{"formula": "Cd2ZnS2Se", "sg": "P3m1, trigonal", "xc": "PBE", "mass density [g/cm^3]": 4.787, "nearest-neighbor distance averaged over all atoms [Å]": 2.480, "a [Å]": 4.121, "unit cell dimension c [Å]": 10.22, "mean distance between the zinc site and the 4 closest atoms [Å]": 2.440}
{"formula": "WMo3STe7", "sg": "P3m1, trigonal", "xc": "r2SCAN+rVV10", "remark": "doubtful: it includes the strain energy of another functional's geometry", "formation enthalpy [eV per atom]": -0.31}
{"formula": "zinc-blende SiGe", "sg": "F-43m", "xc": "PBE", "compression modulus [GPa]": 74}
{"formula": "AgAuTe", "sg": "Cmcm, orthorhombic", "xc": "PBEsol", "remark": "without LO-TO splitting", "highest phonon wavenumber at q = 0 (without LO–TO splitting) [1/cm]": 191}
{"formula": "WHfS2Te2", "sg": "P-6m2, hexagonal", "case": "-1% biaxial strain parallel to (0001)", "xc": "revPBE", "DOS near E_F (about ±0.2 eV) [states/eV per atom]": 0.536}
{"formula": "4H-Ge", "sg": "P63/mmc", "case": "started as P63/mmc", "experiment": "Ge (Fd-3m): shear modulus = 53.82 GPa (298 K, quasi-isotropic), Young's modulus = 131.6 GPa (isotropic aggregate from single-crystal data)", "xc": "RPBE", "remark": "doubtful", "G_VRH [GPa]": 40.61, "aggregate Young's modulus Y (VRH) [GPa]": 97.46, "C11 [GPa]": 113.0, "C12 [GPa]": 24.86, "C13 [GPa]": 22.71, "C33 [GPa]": 120.9}
{"formula": "HgMg2S3", "sg": "P6_3mc, hexagonal", "xc": "PBE", "volume [Å³/atom]": 24.3}
{"formula": "InAg3O2", "sg": "Cmce, orthorhombic", "case": "-1.5% biaxial strain parallel to (100)", "xc": "PET-OMat-S (machine-learned potential)", "remark": "doubtful: it relaxed to a cell whose proportions differ from the given one's by over 8%", "E_strain [meV atom⁻¹]": 0.839, "half-trace of the in-plane stress tensor (compression negative) [GPa]": -0.356}
{"formula": "Nb4SSe7", "sg": "P3m1, trigonal", "xc": "GFN1-xTB (tight binding)", "volume [Å³/atom]": 17.5}
{"formula": "perovskite potassium magnesium fluoride", "experiment": "electronic permittivity = 1.85 (single crystal, infrared reflectivity at room temperature), refractive index = 1.392 (at 589 nm)", "xc": "PBEsol+D3(BJ)", "one-third of the trace of the high-frequency dielectric tensor": 2.118, "directionally averaged long-wavelength refractive index": 1.455, "Δn (n_e − n_o)": 0.000}
{"formula": "Cu2PbGeS4", "sg": "I-4, tetragonal", "case": "+2.4% biaxial strain parallel to (001)", "experiment": "unstrained Cu2PbGeS4 (P31): band gap = 1.55 eV (powder, diffuse reflectance)", "xc": "WC", "theoretical electronic band gap [eV]": 0.50}
{"formula": "Cs2Pb2Cl3Br3", "sg": "Pmmm, orthorhombic", "case": "+2.4% strain along [010], no Poisson relaxation", "experiment": "unstrained CsPbBr1.5Cl1.5 (alloy, Pnma): band gap = 2.72 eV", "xc": "HSE06@PBE", "theoretical electronic band gap [eV]": 2.10}
{"formula": "TaTiN2", "sg": "P-6, hexagonal", "xc": "PET-OMAD-S (machine-learned potential)", "remark": "without LO-TO splitting", "highest phonon wavenumber at q = 0 (without LO–TO splitting) [1/cm]": 713}
{"formula": "manganese(II) chloride", "sg": "P4_2/nmc, tetragonal", "xc": "LDA", "remark": "not the ground state", "theoretical electronic band gap [eV]": 1.45}
{"formula": "ZrWSSe3", "sg": "P3m1", "xc": "rSCAN", "remark": "doubtful: it includes the strain energy of another functional's geometry", "formation enthalpy [eV per atom]": -0.96}
{"formula": "WNb6", "sg": "Fmmm, orthorhombic", "case": "uniaxial [100] strain of -1.2%", "xc": "PBEsol", "DOS near E_F (about ±0.2 eV) [states/eV per atom]": 1.190, "E_strain [meV atom⁻¹]": 1.641, "stress along the uniaxial loading direction (positive for tension) [GPa]": -2.134}
{"formula": "GaAlSb2", "sg": "P3m1, trigonal", "xc": "PET-OMat-S (machine-learned potential)", "lowest zone-center optical phonon frequency (negative if imaginary) [1/cm]": 45.59}
{"formula": "WMoSiN", "sg": "Pmm2, orthorhombic", "case": "uniaxial [010] strain of +1%", "xc": "LDA", "DOS near E_F (about ±0.2 eV) [states/eV per atom]": 0.409, "average band velocity magnitude at E_F [10⁵ m/s]": 3.745}
{"formula": "Ag4FeNi3O8", "sg": "C2/m, monoclinic", "xc": "PBE+U", "a [Å]": 10.57, "b lattice parameter [Å]": 6.010, "unit cell dimension c [Å]": 7.124, "lattice angle β of the conventional cell [°]": 120.4}
{"formula": "monoclinic lanthanum tantalate", "case": "uniaxial [010] strain of +1%", "xc": "MS2", "m_h* (harmonic average over directions) [m_0]": 2.126}
{"formula": "W3Ta5", "sg": "P2/m, monoclinic", "case": "under +3% shear between [001] and [010]", "xc": "PBE", "theoretical electronic band gap [eV]": 0.00}
{"formula": "Pb2Pd3Ga", "sg": "R-3m, rhombohedral", "xc": "PBEsol", "DOS near E_F (about ±0.2 eV) [states/eV per atom]": 0.604}
{"formula": "Ge2SSe", "case": "two-dimensional (2D) nanosheet, uniaxial ΔL/L_0 = +2% along the in-plane direction orthogonal to a shortest lattice vector", "xc": "PBEsol", "theoretical electronic band gap [eV]": 0.99}
{"formula": "CsCl-type rubidium iodide", "sg": "Pm-3m, cubic", "case": "external pressure of 1 GPa", "experiment": "RbI (rocksalt, Fm-3m) at ambient pressure: band gap = 6.1 eV", "xc": "B3LYP", "theoretical smallest direct gap [eV]": 5.158}
{"formula": "BST50", "sg": "P4/mmm, tetragonal", "case": "under +3% shear between [110] and [001]", "xc": "PBEsol", "remark": "doubtful", "m_h* (harmonic average over directions) [m_0]": 1.175}
{"formula": "Ta2O5", "sg": "I4/mmm", "experiment": "Ta2O5 (Pmmm): volume = 12.73 Å³/atom (diffraction)", "xc": "PBE", "volume [Å³/atom]": 19.2}
{"formula": "B2 TiRu", "experiment": "a = 3.067 Å (B2)", "xc": "PBE", "mass density [g/cm^3]": 8.457, "nearest-neighbor distance averaged over all atoms [Å]": 2.668, "a [Å]": 3.081, "mean distance between the titanium site and the 8 closest atoms [Å]": 2.668}
{"formula": "W2Mo2S7Se", "sg": "P3m1", "case": "-1% biaxial strain in the (0001) plane", "xc": "HSE06@PBE", "theoretical electronic band gap [eV]": 1.17}
{"formula": "ScGe2SbSe5", "sg": "P3m1, trigonal", "xc": "rVV10", "theoretical electronic band gap [eV]": 0.61}
{"formula": "Ni4SiGe3", "sg": "Pm, monoclinic", "case": "under +3.6% shear between [001] and [100]", "xc": "PBE", "DOS near E_F (about ±0.2 eV) [states/eV per atom]": 0.286}
{"formula": "TaNb2V2N5", "sg": "R3m, rhombohedral", "case": "external pressure of 6 GPa", "xc": "PBE", "volume change [%]": -1.853}
{"formula": "YAlGa2N4", "sg": "I-4, tetragonal", "xc": "r2SCAN", "effective mass of electrons [m_0]": 0.26}